Calculated properties

Crystal, Space group, System, Functional, Remark, Result, expt.
SrGaAl(11-20) slab, P-6m2, 8.7 Å thick film, LDA, -, DOS within ~0.2 eV of E_F 0.753 states/eV per atom, -
InTe, P6_3/mmc, -, LDA, doubtful: it includes the strain energy of another functional's geometry, enthalpy of formation -0.28 eV/atom, "InTe (I4/mcm): formation enthalpy = -17.2 kcal/mol, or -0.373 eV/atom (298 K)"
HfWO4, P4/mmm, "V_W^{0} defect, supercell size: 24 atoms, reference: pure elements", PBE, doubtful: it includes the strain energy of another functional's geometry, formation energy E_f -1.35 eV, -
PtCoO2, R-3m, "(11-20) surface, 5.6 Å film", PBEsol, -, workfunction 4.92 eV, -
Ga2AlAs2P, I-4m2, "V_Ga^{0} defect, 30-atom supercell", SCAN, "doubtful: the moment doesn't fit the electron count, so bands are partly filled on this k-mesh", total spin magnetic moment of the cell 2.778 μ_B; maximum atom-resolved spin moment 0.198 μ_B, -
ordered PbTe0.75Se0.25, -, two-dimensional structure, PBEsol, -, average nearest-neighbor distance ⟨d_NN⟩ 2.942 Å; z_max − z_min of the atomic positions 3.400 Å; lattice parameter a 9.018 Å; b-axis length 9.040 Å; average bond length from Se to its 5 closest atoms 3.113 Å; average bond length from Te to its 5 closest atoms 3.172 Å, -
ordered Ta0.5Nb0.5P, Cm, "Ta_i^{0} defect, supercell size: 36 atoms, reference: pure elements", r2SCAN, -, formation energy E_f 6.23 eV, -
Nb6AlSn, Pm-3, -, PET-OMat-S (machine-learned potential), -, highest phonon frequency at q = 0 for the cell used in the calculation 269.2 cm-1, -
HfZrTiN3(010) slab, Imm2, 4.5 Å thick film, LDA, -, computed bandgap 0.00 eV, -
SnSi3O8, Cmmm, "neutral Si vacancy (site 2 of 2), 24-atom cell, from the pure elements", r2SCAN, -, formation energy E_f 14.06 eV, -
ordered Hf0.25Ti0.75N(010) slab, C2/m, 7.7 Å thick film, PW91, -, workfunction 3.22 eV, -
sodalite-type Ca4Al6O13, -, "N_O defect (3-fold site), 3.85% N doping", PBE0@PBE, -, computed HOMO-LUMO gap 3.969 eV; total spin magnetic moment of the cell 1 μ_B; maximum atom-resolved spin moment 0.279 μ_B, -
phi-AgIn2, I4/mcm, "(101) surface, 4.4 Å film", r2SCAN, doubtful: it includes the strain energy of another functional's geometry, E_surf 0.61 J m-2, -
Cd5ZnSSe5, P3m1, "neutral Zn-on-Se antisite (site 2 of 5), 36-atom cell, from the pure elements", PBE, -, formation energy E_f 3.62 eV, -
HfGeTe4, Cmc2_1, -, PET-OMat-S (machine-learned potential), -, V/N 31.0 Å³/atom, "volume = 29.03 Å³/atom (290 K, diffraction)"
PbSnSSe(11-20) slab, R3m, 8.4 Å thick film, PBEsol, -, conduction band minimum below the vacuum level 3.59 eV, -